1. Br2Hg3Po2 (space group I213, cubic): r2SCAN+rVV10 nearest neighbours (Hg–Po) 2.79 Å, nearest neighbours (Hg–Br) 3.10 Å
2. MnO5S (space group C2/c, monoclinic): r2SCAN+U shifted to the HSE06 gap theoretical onset above band gap 0.03 eV, onset of direct absorption at 10 per μm 3.34 eV, direct absorption at 589 nm 0.00 per μm, efficiency of an ideal solar cell 0.5 μm thick by direct absorption 17.8 %
3. As2O5 (space group P212121): r2SCAN meta-GGA electrons per atom (filled shells, As 4s) 0.6, band centre from the valence band top (filled shells, As 4s) -10.10 eV, electrons per atom (filled shells, As 4p) 1.2, band centre from the valence band top (filled shells, As 4p) -5.98 eV, electrons per atom (filled shells, O 2p) 4.9, band centre from the valence band top (filled shells, O 2p) -2.88 eV
4. BiBr6RbTl2 (space group R3, rhombohedral): r2SCAN+rVV10 mean Bader charge (Rb) 0.85 e, mean Bader charge (Tl) 0.70 e, mean Bader charge (Bi) 1.55 e, mean Bader charge (Br) -0.63 e
5. Ge3IrLa (space group I4mm, tetragonal): r2SCAN meta-GGA (remark: metallic, and in good metals electrons carry most of the heat) electronic thermal conductivity by Wiedemann Franz at 300 K 28 W/(m K), bulk over shear modulus 2.03, longitudinal sound speed 4.51 km/s, transverse sound speed 2.46 km/s, mean sound speed 2.74 km/s, Debye temperature 301 K, minimum lattice thermal conductivity 0.71 W/(m K) [experiment: Debye temperature = 250 K (BaNiSn3-type tetragonal, powder, calorimetric, heat capacity)]
6. Al2TaZr (space group Pnma, orthorhombic): r2SCAN meta-GGA mean Bader charge (Zr) 1.21 e, mean Bader charge (Ta) -0.26 e, mean Bader charge (Al) -0.48 e
7. Ca7Rh20B14 (space group Fmmm): r2SCAN meta-GGA mean interband ε2 from 800 to 2500 nm 29
8. AgCrTiS4 (space group P2): r2SCAN meta-GGA energy above hull 17 meV/atom, cohesive energy 4.32 eV/atom, density 4.16 g/cm³
9. CoOs(NH3)6(SCN)6 (space group P-1, triclinic): r2SCAN+rVV10 mean spins with what they induce (Os) 1 μB
10. Au3Ba2In6 (space group P-62m, hexagonal): r2SCAN meta-GGA interband ε2 (3 eV) 12, interband ε2 (5 eV) 4.6
11. HoSnGe (space group Cmcm): r2SCAN meta-GGA unscreened plasma energy of free electrons 5.39 eV, least unscreened plasma energy over polarisations 3.52 eV, lowest plasmon 14.99 eV, plasmonic quality −ε1/ε2 at 633 nm 0.11, sunlight absorbed by an opaque piece 40 %, daylight through a 10 nm film 28 %
12. Bi2O9PaRb3 (space group P-3m1, trigonal): r2SCAN meta-GGA theoretical band gap 0.1 eV